First-principles data

With SevenNet-0 (machine-learned potential), we obtain for PdSi₂ in I4/mcm, No. 140 (remark: without LO-TO splitting) a highest zone-center phonon of 404 cm⁻¹. With PW91, we obtain for MgN₂Pb in P3m1, No. 156 (at 12 GPa) (remark: without LO-TO splitting) a highest zone-center phonon of 600 cm⁻¹. With r2SCAN meta-GGA, we obtain for Cd₂Mg₂Se₃Te in P3m1, No. 156 (remark: without LO-TO splitting) a highest zone-center phonon of 311 cm⁻¹. With r2SCAN meta-GGA, we obtain for CuPt-ordered Ga₀.₅Al₀.₅As (+1.5% uniaxial strain along [0001]) (remark: without LO-TO splitting) a highest zone-center phonon of 358 cm⁻¹. With revPBE, we obtain for AsGa₂N in P4̄m2, No. 115 (+3.38% shear strain between [100] and [001]) (remark: without LO-TO splitting) a highest zone-center phonon of 430 cm⁻¹. Calculations on α-trigermanium tetranitride (-0.8% biaxial strain in the (0001) plane) with DFT (PBEsol) (remark: without LO-TO splitting) yield a highest zone-center phonon of 884 cm⁻¹. In experiments on unstrained Ge3N4 (Fd-3m), the highest zone-centre phonon is 854 cm⁻¹ (polycrystal, Raman). Calculations on CaCl2-type calcium dibromide (-1% uniaxial strain along [010]) with DFT (PBEsol) (remark: without LO-TO splitting) yield a highest zone-center phonon of 213 cm⁻¹. Calculations on t-zirconium(IV) oxide (-3.6% biaxial strain in the (001) plane) with CHGNet 0.3.0 (machine-learned potential) (remark: without LO-TO splitting) yield a highest zone-center phonon of 650 cm⁻¹. In the lab, unstrained ZrO2 (tetragonal, P42/nmc) shows a highest zone-centre phonon of 648 cm⁻¹ (powder, Raman spectroscopy). Calculations on a two-dimensional crystal of BiSbSnTe₄ with DFT (PBEsol) (remark: without LO-TO splitting) yield a highest zone-center phonon of 166 cm⁻¹. With DFT (PBEsol), we obtain for rutile germanium(IV) oxide in P4₂/mnm, No. 136 (-0.8% uniaxial strain along [100]) (remark: without LO-TO splitting) a highest zone-center phonon of 831 cm⁻¹. Experimentally, unstrained GeO2 (rutile, P42/mnm) has a highest zone-centre phonon of 870 cm⁻¹ (B2g Raman). With DFT (PBEsol), we obtain for Nb₂ReZr in P2/m, No. 10 (remark: without LO-TO splitting) a highest zone-center phonon of 227 cm⁻¹. With optB86b-vdW, we obtain for tungsten(IV) sulfide in P6₃/mmc, No. 194 (remark: without LO-TO splitting) a highest zone-center phonon of 433 cm⁻¹. In experiments on it, the highest zone-centre phonon is 438 cm⁻¹ (at 300 K, by infrared reflectance, on a pressed pellet). With DFT (PBE), we obtain for SiO2 in I41/amd (remark: without LO-TO splitting) a highest zone-center phonon of 900 cm⁻¹. Measurements on SiO2 (P42/mnm) find a highest zone-centre phonon of 966.2 cm⁻¹ (Raman). Calculations on BaGe₂O₆Pb in P4/mmm, No. 123 with MACE-MPA-0 (machine-learned potential) (remark: without LO-TO splitting) yield a highest zone-center phonon of 597 cm⁻¹. Calculations on SrPbSe2 in R-3m with MACE-MPA-0 (machine-learned potential) (remark: without LO-TO splitting) yield a highest zone-center phonon of 139 cm⁻¹. With GFN1-xTB (tight binding), we obtain for B₂NP in P6̄m2, No. 187 (remark: doubtful: it relaxed to a cell whose proportions differ from the given one's by over 8%; without LO-TO splitting) a highest zone-center phonon of 1343 cm⁻¹. Calculations on rock-salt MgS in Fm-3m (at 10 GPa) with r²SCAN+D3(BJ)-ATM (remark: without LO-TO splitting) yield a highest zone-center phonon of 316 cm⁻¹. As measured, MgS (Fm-3m) at ambient pressure has a highest zone-centre phonon of 240 cm⁻¹ (infrared spectroscopy). With DFT (PBEsol), we obtain for a sheet of VSe2 (on the lattice of NbSe2) (remark: without LO-TO splitting) a highest zone-center phonon of 322 cm⁻¹. With DFT (PBE), we obtain for ordered InP₀.₅Sb₀.₅ in P4̄m2, No. 115 (remark: without LO-TO splitting) a highest zone-center phonon of 261 cm⁻¹. With DFT (PBE), we obtain for alpha-CsPbI3 in Pm-3m (remark: without LO-TO splitting) a highest zone-center phonon of 67 cm⁻¹. Calculations on Au₃In₃N₂P₂ in P4mm, No. 99 with PET-MAD-S 1.6 (machine-learned potential) (remark: without LO-TO splitting) yield a highest zone-center phonon of 543 cm⁻¹. Calculations on Na2LiS3 in Amm2 with PET-OMat-S+D3(BJ) (machine-learned potential) (remark: without LO-TO splitting) yield a highest zone-center phonon of 497 cm⁻¹. With DFT (PBEsol), we obtain for Ge₂O₈SiSn in Cmm2, No. 35 (remark: without LO-TO splitting) a highest zone-center phonon of 833 cm⁻¹. With DFT (PBE), we obtain for zinc-blende beryllium telluride (remark: without LO-TO splitting) a highest zone-center phonon of 460 cm⁻¹. When BeTe (F-43m) is measured, the highest zone-centre phonon is 461 cm⁻¹ (film, Raman scattering).